Simulation summary

Q: What does DFT-PBE give for In2GaAl4P7 in Imm2 (remark: doubtful)?
A: The average electron effective mass is 0.39 m0.

When unstrained AgCuS (Cmcm) is measured, the volume is 18.00 Å³/atom (diffraction).
Q: What does DFT-PBE give for AgCuS in Cmcm (-1.2% biaxial strain in the (010) plane)?
A: The V/N is 18.9 Å^3/atom.

Q: What does DFT-PBE give for KLaHf2O6 in P4/mmm?
A: The elastic stiffness constant C33 is 351.6 GPa, the elastic stiffness constant C44 is 73.67 GPa, the VRH Poisson's ratio is 0.266, the speed of sound (longitudinal, polycrystalline) is 6.247 km s⁻¹, the aggregate shear-wave velocity V_S is 3.529 km s⁻¹ and the elastic Debye temperature θ_D is 482.6 K.

Task: estimate the PET-OMat-S (machine-learned potential) result for Ba3SiSe in P3m1.
Answer: lowest q = 0 optical phonon frequency ν_opt (minus sign if imaginary) 21.80 cm^-1

Q: What does HSEsol give for marcasite-type RuAs2 in Pnnm (external pressure of 8 GPa)?
A: The theoretical E_g (direct) is 1.451 eV.

Task: estimate the PET-OMAD-S+D3(BJ) (machine-learned potential) result for Ga2SeS in P-6m2.
Answer: enthalpy of formation -0.62 eV/atom

Q: What does SevenNet-l3i5 (machine-learned potential) give for CSi2O6 in C2?
A: The enthalpy of formation is -2.12 eV/atom.

Experiment gives VN (Fm-3m) a band gap of 0 eV (NaCl type, a metal, no gap).
Q: What does vdW-DF-cx give for rock-salt VN in Fm-3m?
A: The theoretical energy band gap is 0.00 eV.

Q: What does DFT-PBE give for NbTi3Si2Ge2 in Pmmm?
A: The lattice parameter a is 3.641 Å, the unit cell dimension b is 4.598 Å, the cell parameter along the c axis is 7.534 Å, the crystal density is 5.767 g/cc, the mean distance to the closest neighbouring atom is 2.612 Å and the minimum first-shell distance around Ge is 2.614 Å.

Task: estimate the DFT-PBEsol result for HfWO4 in P4/mmm.
Answer: D(E) averaged from about 0.2 eV below to about 0.2 eV above E_F 0.691 states/eV per atom

Q: What does LAK give for IrWO5 in I4mm (remark: doubtful: it includes the strain energy of another functional's geometry)?
A: The enthalpy of formation is -1.37 eV/atom.

Q: What does LDA (VWN) give for Ge-I?
A: The D(E) averaged from about 0.2 eV below to about 0.2 eV above E_F is 0.024 states/eV per atom.

Task: estimate the DFT-PBEsol result for HfZrCrN3 in Imm2 (external pressure of 6 GPa) (remark: doubtful).
Answer: V/N 10.4 Å^3/atom

Task: estimate the DFT-PBEsol result for TiTa2WAl8 in Imm2.
Answer: V/N 15.5 Å^3/atom

Q: What does DFT-PBE give for Fe3Al3Se4O4 in R3m?
A: The V/N is 14.5 Å^3/atom.

Experimentally, Co3S4 (cubic thiospinel, Fd-3m) has a highest zone-centre phonon of 389 cm⁻¹ (film, Raman spectroscopy).
Q: What does DFT-PBEsol give for thiospinel Co3S4 (biaxially strained by +2.25% in the (001) plane, cell otherwise fixed) (remark: without LO-TO splitting)?
A: The maximum zone-center phonon frequency (no LO-TO splitting) is 400 cm^-1.

Task: estimate the DFT (LDA) result for MgZnAl4O8 in F-43m (remark: doubtful: it includes the strain energy of another functional's geometry).
Answer: enthalpy of formation -3.12 eV/atom

Q: What does GFN1-xTB (tight binding) give for zinc-blende GaN in F-43m (+2.25% uniaxial strain along [001])?
A: The E_strain is 2.048 meV/atom and the tension-positive uniaxial stress is 2.276 GPa.

Task: estimate the PBE+SOC result for a nanosheet of WMoSe4 (+1% equibiaxial in-plane strain).
Answer: average electron effective mass 0.42 m0

Q: What does DFT-PBEsol give for HfVN2F2 in Pm ([100], [010] shear strain component = +0.75%)?
A: The mean distance to the closest neighbouring atom is 1.968 Å, the minimum first-shell distance around Hf is 2.010 Å and the d_max from Hf to its first coordination shell is 2.237 Å.

Q: What does PW91 give for Ti2NbMoAl12 in Pmmm (-1.5% equibiaxial strain in (100))?
A: The D(E) averaged from about 0.4 eV below to about 0.4 eV above E_F is 0.309 states/eV per atom.

Measurements on ZnO (P63mc) find a C33 of 210.6 GPa (single crystal), a C44 of 42.47 GPa (single crystal, 300 K), a Poisson's ratio of 0.35, a longitudinal speed of sound of 6.37 km/s (303 K), a transverse speed of sound of 2.84 km/s (Voigt-Reuss-Hill average of measured elastic constants) and a Debye temperature of 416 K (wurtzite, calorimetric, low-temperature limit).
Task: estimate the revPBE+D3(BJ) result for wurtzite ZnO.
Answer: elastic stiffness constant C33 200.7 GPa, elastic stiffness constant C44 32.10 GPa, VRH Poisson's ratio 0.374, speed of sound (longitudinal, polycrystalline) 5.705 km s⁻¹, aggregate shear-wave velocity V_S 2.561 km s⁻¹ and elastic Debye temperature θ_D 374.0 K

Q: What does DFT (LDA) give for CdSnO3 in C2/m (+2% equibiaxial strain in (010))?
A: The V/N is 13.8 Å^3/atom.

Experiment gives SiO2 (amorphous) an electron mass of 0.5 m_e (film, tunnelling effective mass, thermally grown thin oxide, Fowler-Nordheim tunnelling).
Q: What does DFT-PBE give for alpha-quartz SiO2 in P3221 (at 6 GPa)?
A: The average electron effective mass is 0.48 m0.